DFT results

Task: estimate the rev-vdW-DF2 result for L21 Co₂MnGe.
Answer: spin moment of cobalt 1.02 Bohr magnetons and spin moment of manganese 2.95 Bohr magnetons
Experimentally, it has an ordered moment of 0.93 μB (for Co, XMCD) and an ordered moment of 3.6 μB (L21, for Mn).